1. Sn₂Ir (Fm-3m): PBE cell length a 6.435 Å; vs expt.: a = 6.34 Å (cF12)
2. InNd₄SbS₉ (P4₃2₁2): PBE0 (remark: 4f levels left out) calculated electronic band gap 3.83 eV; vs expt.: InNd4SbS9 (tetragonal): band gap 2.12 eV
3. CaF₂ (Fm-3m): HSEsol shear modulus (isotropic average) 45.2 GPa, Young's modulus (isotropic average) 116 GPa, isotropic Poisson's ratio 0.287, elastic constant C11 175 GPa, elastic constant C12 49.2 GPa, elastic constant C13 49.2 GPa; vs expt.: shear modulus 42.6 GPa (298 K, Hill average of single-crystal elastic constants, ultrasonic), Young's modulus 99 GPa (polycrystal), Poisson's ratio 0.29 (cubic, polycrystal, 293 K), C11 165 GPa (fluorite, single crystal, 298 K), C12 46 GPa (cubic, single crystal, 298 K)
4. Sn₃CdCs₂Se₈ (P2₁2₁2₁): PBE volume 37.8 A^3/atom; vs expt.: volume 33.44 Å³/atom (293 K, diffraction)
5. skutterudite IrSb₃, geometry optimized with r2SCAN: CAM-B3LYP calculated electronic band gap 2.75 eV
6. ZrGeTe₄ (Cmc2₁): optB88-vdW formation energy per atom -0.52 eV/atom
7. tetragonal ErPO₄: BEEF-vdW cell length a 6.931 Å, c-axis length 6.030 Å; vs expt.: a = 6.851, c = 5.997 Å (xenotime, single crystal, single-crystal X-ray diffraction)
8. pseudobrookite-type Ti₂MgO₅, geometry optimized with r2SCAN: GLLB-SC calculated electronic band gap 5.01 eV; vs expt.: band gap 3.4 eV (pseudobrookite)
9. AgVO2(IO3)2 (Pccn): SCAN volume 13.8 A^3/atom
10. WOCl₄ (I4): r2SCAN formation energy per atom -1.39 eV/atom; vs expt.: formation enthalpy -671.1 kJ/mol (tetragonal, 298 K)
11. rock salt HfC (Fm-3m): optB86b-vdW shear modulus (isotropic average) 188 GPa, Young's modulus (isotropic average) 450 GPa, isotropic Poisson's ratio 0.199, elastic constant C11 536 GPa, elastic constant C12 105 GPa, elastic constant C13 105 GPa; vs expt.: shear modulus 179 GPa (rock salt), Young's modulus 400 GPa (293 K), Poisson's ratio 0.18 (298 K), C11 500 GPa, C12 114 GPa (B1 NaCl, 298 K)
12. InSb: HSEsol static dielectric constant 15.8; vs expt.: static permittivity 17.7 (zincblende, 300 K)
13. YbKSiS₄ (P2₁): HSE06+D3 spin moment at the Yb site 0.97 μB
14. L12 AlNi₃: AM05 elastic constant C33 276 GPa, elastic constant C44 148 GPa, elastic constant C66 148 GPa; vs expt.: C44 125.1 GPa (single crystal, 300 K)
15. Sn₂SrSe₄ (Fdd2): r²SCAN+rVV10 (remark: it relaxed far from the starting structure) calculated electronic band gap 1.50 eV
16. AuRbI₃ (C2/m), r2SCAN+rVV10 optimized structure: HISS calculated electronic band gap 1.01 eV; vs expt.: band gap 1.11 eV (distorted double perovskite, monoclinic, powder absorption spectroscopy)
17. rhombohedral FeBiO₃: PBEsol spin moment at the Fe site 3.39 μB; vs expt.: ordered moment 3.9 μB (for Fe, give or take 0.2, including the spin that spreads onto neighbouring oxygen, at 5 K, by inelastic neutron scattering, on a single crystal)
18. AgSbO3 (Fd-3m): HSE06, corrected for spin-orbit coupling calculated electronic band gap 2.05 eV; vs expt.: band gap 2.3 eV (powder, spectroscopic ellipsometry)
19. Bi₂Cs₃Br₉ perovskite: B3LYP volume 44.4 A^3/atom; vs expt.: volume 38.79 Å³/atom (diffraction)
20. CdNa₂Ge₂S₆ (Cc): HSE06 calculated smallest direct band-gap energy E_g,dir 3.48 eV
21. chalcopyrite GaAgSe₂ (I-42d), geometry optimized with r2SCAN: PBE0 calculated smallest direct band-gap energy E_g,dir 2.01 eV; vs expt.: band gap 1.8 eV (powder, optical band gap)
22. A15 PbNb₃: SCAN magnetic moment 0.00 μB/atom
23. monoclinic CuF₂: PBE formation energy per atom -1.51 eV/atom; vs expt.: formation enthalpy -131.2 kcal/mol, or -1.896 eV/atom (298 K)
24. orthorhombic perovskite FeTmO₃: r²SCAN+U cell length a 5.558 Å, b 7.574 Å, c-axis length 5.207 Å; vs expt.: a = 5.576, b = 7.584, c = 5.251 Å (diffraction, on the paper's own axes)